formula; symmetry; system; method; result; measured
hexagonal WC; -; -; PBEsol; atomic volume 10.3 Å³ per atom; volume 10.38 Å³/atom (300 K, diffraction)
SnSi3C2Ge2; No. 25; +3% (001) biaxial strain, out-of-plane dimension fixed; GFN1-xTB (tight binding); "mean density of states in a window of roughly ±0.2 eV centred on EF 0.209 states/eV per atom; strain energy Es 22.70 meV atom⁻¹; average of the two in-plane principal stresses (tension taken as positive) 6.773 GPa"; -